| Formula | Space group | Case | Functional | Remark | Result | experiment |
|---|---|---|---|---|---|---|
| tetragonal lithium tetrachloroaluminate (LiAlCl4) | P-4m2 | - | PBE+D3 | - | computed direct gap E_g,dir 1.650 eV | - |
| monoclinic arsenic trisulfide (As2S3) | C2/m | - | r²SCAN+rVV10 | without LO-TO splitting | maximum zone-center phonon frequency (no LO-TO splitting) 355 cm⁻¹ | - |
| rhombohedral molybdenum disulfide | - | biaxially strained by +1% in the (0001) plane | DFT (r2SCAN) | doubtful | m_e* 0.65 m0 | MoS2 (P63/mmc): electron mass = 0.85 m_e (approximate, electron-doped surface layer, density of order 1e13 cm-2, ARPES) |
| Ge2SSe | - | 2D slab, isotropic in-plane strain of +4% | WC | - | electron affinity (EA) 3.69 eV | - |
| trigonal Ga4PAsSb2 | P3m1 | - | DFT (PBEsol) | - | volume 24.9 Å³/atom | - |
| monoclinic SnSi2O6 | C2 | under 3 GPa | DFT (PBE) | - | hole effective mass (harmonic mean over directions) 2.961 m0 | - |
| monoclinic InSc3O6 | Cm | +3.6% biaxial strain in (010), no Poisson relaxation | PW91 | - | computed E_g 3.06 eV | - |
| ZrHfO4 | P-4m2 | +1% biaxial strain in the (001) plane | HSE06@PBE | - | computed direct gap E_g,dir 6.218 eV | - |
| antifluorite sodium sulfide | Fm-3m | biaxially strained by +0.8% in the (001) plane | PET-OMat-S (machine-learned potential) | without LO-TO splitting | maximum zone-center phonon frequency (no LO-TO splitting) 191 cm⁻¹ | - |
| calcite (calcium carbonate) | - | - | MACE-MPA-0 (machine-learned potential) | - | volume 12.6 Å³/atom | volume = 12.26 Å³/atom (diffraction) |
| trigonal Nb2Ti3W3N8 | P3m1 | - | DFT-LDA | - | computed E_g 0.00 eV | - |
| rhombohedral Sc2InGaS6 | R3 | - | DFT (PBEsol) | - | hole effective mass (harmonic mean over directions) 0.516 m0; isotropic shear modulus μ (Hill approximation) 27.99 GPa; VRH-averaged elastic modulus E 75.67 GPa; elastic stiffness constant C11 128.1 GPa; elastic stiffness constant C12 74.24 GPa | - |